DFT results

compound & symmetry & system & method & volume per atom [Å³/atom] & lab value \\
\hline
α-cristobalite silica & - & - & HSE06 & 15.2 & volume = 14.35 Å³/atom (diffraction) \\
ZrTi₃Si₄ & Cm & uniaxial strain ε = +2% along [100] & SG4 & 15.4 & - \\
MgZn3Hg2S5Se & Cm & - & PBEsol & 22.1 & - \\
Ti₃Si₄ & I4/mmm & - & PET-OMat-S (machine-learned potential) & 14.8 & - \\
TiNiGa & I4mm & - & LDA & 12.9 & TiNiGa (P-62m): volume = 14.08 Å³/atom (diffraction) \\
Ba₂CrSbO₆ & Fm3̄m & - & N12 & 12.8 & - \\
PdTe₅ & P2/m & - & PET-OMAD-S (machine-learned potential) & 27.5 & - \\
InAlBAs₃ & Pmn2₁ & - & r²SCAN+D3(BJ)-ATM & 20.9 & - \\